First-principles data

ordered Al0.5Ga0.5As [Cm] / LDA / volume: 22.3 Å³/atom
ordered CdSe0.75S0.25 [P-43m] / PET-OMat-S+D3(BJ) (machine-learned potential) / volume: 27.8 Å³/atom
Sn3CGe2 [P3m1] / r²SCAN / volume: 24.4 Å³/atom
YFe2B2 [I4/mmm] / MACE-MPA-0 (machine-learned potential) / volume: 12.4 Å³/atom
In3GaN4 [Pm] / PET-OMat-S (machine-learned potential) / volume: 14.9 Å³/atom
BiInS3 [Cm] / PBE+D3(BJ) / volume: 23.6 Å³/atom
thortveitite-type yttrium pyrosilicate / r2SCAN+rVV10 / volume: 12.9 Å³/atom [experimental value: volume 12.91 Å³/atom (100 K, diffraction)]
AuLiGa [F-43m] / GGA-PBEsol / volume: 18.1 Å³/atom